Simulation summary

| Crystal | Symmetry | System | Theory | Remark | Computed bandgap [eV] | lab value |
|---|---|---|---|---|---|---|
| hexagonal MoSSe | P63mc, hexagonal | ultrathin sheet, 2 layers | LDA (VWN) | - | 0.85 | MoSSe (P3m1): optical gap 1.78 eV (film, 1 layer, 0 K, photoluminescence of the neutral exciton) |
| orthorhombic Nb2WMo (010) | Cmm2, orthorhombic | 6.9 Å film | DFT (PBE) | - | 0.00 | - |
| trigonal InAl3N4 (11-20) | P3m1, trigonal | 4.8 Å film | DFT (PBEsol) | - | 1.14 | - |
| FeAsS | P21/c | (001) surface, 5.3 Å film | DFT (PBEsol) | doubtful | 0.00 | bulk FeAsS (P21/c): band gap 0.78 eV |
| rhombohedral CaPbTe2 | R-3m, rhombohedral | - | TPSS | - | 1.58 | - |
| orthorhombic Ba2SrHf2TiO9 | Cmmm, orthorhombic | - | DFT (PBE) | - | 2.51 | - |
| tetragonal CoAgCu (110) | I4mm, tetragonal | 3.7 Å film | PW91 | - | 0.00 | - |
| monoclinic In4GaAlN6 | Cm, monoclinic | - | mBJ | - | 1.68 | - |
| AgGaSeTe | Cc | (010) surface, 12.9 Å film | HSE06@PBE | - | 1.87 | - |
| rhombohedral La2ScAlO6 | R-3, rhombohedral | - | HSE06 hybrid DFT | - | 6.22 | - |
| tetragonal YNi2B2C (100) | I4/mmm, tetragonal | 3.5 Å film | DFT (PBE) | - | 0.00 | bulk YNi2B2C (I4/mmm): band gap 0 eV (a metal, no gap) |
| rhombohedral FeNiAs4 (11-20) | R-3m, rhombohedral | 6.1 Å film | RPBE | doubtful | 0.00 | - |
| monoclinic GaAl3N4 (010) | Cm, monoclinic | 6.3 Å film | HSE06@PBE | - | 3.73 | GaAl3N4 (alloy, P63mc): band gap 5.2 eV (film, doped, 295 K, photoluminescence) |
| α-LiFeO2-type LiInO2 | - | - | HSE06@PBE | - | 3.12 | optical gap 4.0 eV (from a Tauc plot, at an unstated temperature, by diffuse reflectance, on a powder) |
| cubic Na3SbSe4 (001) | - | 18.5 Å film | PBE0@PBE | - | 2.68 | - |
| As4Se3S3 | - | ultrathin sheet | HSEsol | - | 2.84 | - |